With HSE, we obtain for NaCsSe [#129] a computed band gap of 2.26 eV.

Calculations on cubic perovskite barium titanate (+4.5% uniaxial deformation along [001], cell otherwise fixed) with GGA-PBEsol yield an energy relative to the unstrained cell of 21.01 meV/atom and a uniaxial stress, positive in tension of 11.41 GPa.

With GGA-PBEsol, we obtain for ScInAl2O6 [#146] (+2% biaxial strain in (11-20), no Poisson relaxation) a lowest optical phonon at the zone centre (negative if imaginary) of 166.1 cm⁻¹.

With GGA-PBE, we obtain for Ru2Co4NiPt [#10] (biaxially strained by +1.5% in the (010) plane) a net moment of 1.03 μB/atom.

With GGA-PBEsol, we obtain for GdGaAl2O6 [#8] a mean distance from the Gd site to its 6 nearest neighbours of 2.258 Å.

Calculations on Y2InGa5 [I4/mmm] with GGA-PBEsol (remark: doubtful: it includes the strain energy of another functional's geometry) yield an energy of formation of -0.53 eV/atom.

Calculations on Cs2AgSbI6 (cesium silver antimony iodide) [#123] with r²SCAN yield an energy of formation of -1.06 eV/atom.

With EAM (force field), we obtain for WMoAl10 [#149] a bulk modulus of 69 GPa.

With GGA-PBE, we obtain for rock salt lanthanum arsenide [#225] (biaxially strained by -3.6% in the (001) plane) a density of 6.365 g/cm³, a mean distance to the nearest neighbour of 2.985 Å, a shortest distance from As to its first shell of neighbours of 2.985 Å, a longest distance from As to its first shell of neighbours of 3.131 Å and a strain normal to the (001) plane of 1.117 %.

Calculations on K2NiF4-type Ba2ZrO4 (+1.5% uniaxial deformation along [110]) with GGA-PBE yield a lattice constant a of 4.248 Å, a lattice constant c of 13.52 Å, a density of 5.855 g/cm³, a mean distance to the nearest neighbour of 2.274 Å, a shortest distance from Zr to its first shell of neighbours of 2.123 Å and a longest distance from Zr to its first shell of neighbours of 2.124 Å. When unstrained Ba2ZrO4 (I4/mmm) is measured, a = 4.205, c = 13.587 Å (diffraction).

With CHGNet 0.3.0 (machine-learned potential), we obtain for BaCaTi2O6 [#123] (-1.6% uniaxial deformation along [110]) an energy relative to the unstrained cell of 2.319 meV/atom and a uniaxial stress, positive in tension of -3.722 GPa.

With GGA-PBEsol, we obtain for Cs2NaMnF6 [Fm-3m] a lattice constant a of 8.669 Å, a density of 4.667 g/cm³ and a mean distance to the nearest neighbour of 2.218 Å. Measurements on Cs2NaMnF6 (Fm-3m) find a = 8.762 Å (cubic elpasolite, high-pressure form).

Calculations on CdCoO3 [P4/mmm] with revTPSS yield a net moment of 0.47 μB/atom.

With r²SCAN, we obtain for Ga2Al2PAs3 [#8] a computed smallest direct gap of 1.506 eV.

Calculations on RbPb2I5 [#140] (biaxially strained by +2.25% in the (110) plane) with PET-MAD-S 1.6 (machine-learned potential) yield an energy relative to the unstrained cell of 3.558 meV/atom and a mean in-plane stress, positive in tension of 0.585 GPa.

With SevenNet-0 (machine-learned potential), we obtain for CoPdNi2 [#139] a shear modulus (Hill average) of 54.54 GPa, a Young's modulus (Hill average) of 149.8 GPa, an elastic constant C11 of 233.4 GPa, an elastic constant C12 of 200.6 GPa, an elastic constant C13 of 173.0 GPa and an elastic constant C33 of 227.5 GPa.

With SevenNet-l3i5 (machine-learned potential), we obtain for LiNaTa2O6 [#146] a lowest optical phonon at the zone centre (negative if imaginary) of 116.2 cm⁻¹.

With LDA, we obtain for V2CN [#123] (biaxially strained by -1.6% in the (110) plane) a density of states within about 0.2 eV of the Fermi level of 0.592 states/eV per atom, a mean Fermi velocity of 4.952 10⁵ m/s, an energy relative to the unstrained cell of 11.35 meV/atom and a mean in-plane stress, positive in tension of -14.59 GPa.

With GGA-PBE, we obtain for SnGeTe2 [P4/mmm] (+2% biaxial strain in the (001) plane) a volume of 31.3 Å³/atom.

Calculations on CrPb2O5 [C2/m] (+1.6% uniaxial strain along [100]) with r²SCAN yield a volume of 16.4 Å³/atom. As measured, unstrained CrPb2O5 (C2/m) has a volume of 16.27 Å³/atom (293 K, diffraction).

Calculations on Ta2O5 (tantalum pentoxide) [#59] (-1.5% biaxial strain in (001), no Poisson relaxation) with GGA-PBE yield a mean distance to the nearest neighbour of 1.902 Å, a shortest distance from O to its first shell of neighbours of 1.868 Å and a longest distance from O to its first shell of neighbours of 2.189 Å.

Calculations on NbRu2IrO8 [#44] with MACE-MPA-0 (machine-learned potential) yield an energy of formation of -1.47 eV/atom.

With rVV10, we obtain for WTaSe4 [P-3m1] a density of 8.498 g/cm³, a mean distance to the nearest neighbour of 2.603 Å, a lattice constant a of 3.426 Å, a lattice constant c of 26.18 Å and a mean distance from the Se site to its 3 nearest neighbours of 2.603 Å. In experiments on W0.50Ta0.50Se2 (alloy, CdCl2 type, R-3m), the density is 8.999 g/cm³ (powder, X-ray density).

Calculations on In4Se3S [#164] (P-3m1-type order, 17% pairs of dissimilar atoms) with PBE+D3(BJ) yield a density of 5.317 g/cm³, a mean distance to the nearest neighbour of 2.623 Å, a lattice constant a of 3.983 Å and a lattice constant c of 33.11 Å.